Computed values

tetragonal AgCuSn (I4mm), under an applied pressure of 16 GPa / LDA / atomic volume 15.1 Å^3/atom
monoclinic WMo$_2$N$_3$ (C2/m) / PBEsol / atomic volume 9.9 Å^3/atom
orthorhombic KEuPd$_5$Cu$_5$ (Cmm2) / r2SCAN / atomic volume 16.9 Å^3/atom
monoclinic Pb$_4$Zn$_2$SeTe$_5$ (Pm), (010) biaxial strain, ε = -1.6% / PET-MAD-S 1.6 (machine-learned potential) / atomic volume 32.9 Å^3/atom
rhombohedral Li$_3$Fe$_3$PdO$_8$ (R-3m) / r2SCAN / atomic volume 9.8 Å^3/atom
monoclinic ordered Ga$_{0.5}$Al$_{0.5}$Sb (Cm), (001) biaxial strain, ε = +2.4% / LDA / atomic volume 29.1 Å^3/atom
Cu2Sb-type manganese aluminum germanide / PBEsol / atomic volume 14.4 Å^3/atom; vs expt.: volume = 15.15 Å³/atom (diffraction)
rhombohedral ScBiSe$_2$Te (R3m) / r2SCAN+rVV10 / atomic volume 28.4 Å^3/atom
trigonal yttrium oxyfluoride, relaxed from R-3m / r2SCAN / atomic volume 13.1 Å^3/atom; vs expt.: volume = 13.10 Å³/atom (diffraction)
In2GaAlO6 (R3), +3% biaxial strain in the (0001) plane / RPBE / atomic volume 12.0 Å^3/atom
orthorhombic Ag$_5$PS$_4$Cl$_2$ (Amm2) / PBE / atomic volume 22.2 Å^3/atom; vs expt.: volume = 21.53 Å³/atom (diffraction)
trigonal ordered CdS$_{0.5}$Se$_{0.5}$ (P3m1) / PET-OMat-S+D3(BJ) (machine-learned potential) / atomic volume 26.9 Å^3/atom
tetragonal LiAu$_3$ (I4/mmm) / PBE / atomic volume 16.8 Å^3/atom; vs expt.: LiAu3 (Pm-3m): volume = 15.68 Å³/atom (diffraction)
tetragonal KBa$_4$Sb$_3$O (I4/mcm), [001] axis strained uniaxially by +1% / MACE-MPA-0 (machine-learned potential) / atomic volume 36.6 Å^3/atom
cristobalite-type boron phosphate, [110] axis strained uniaxially by -1% / r2SCAN / atomic volume 10.4 Å^3/atom; vs expt.: unstrained BPO4 (I-4): volume = 10.38 Å³/atom (diffraction)
B1 calcium sulfide / PBEsol / atomic volume 22.3 Å^3/atom; vs expt.: volume = 23.03 Å³/atom (diffraction)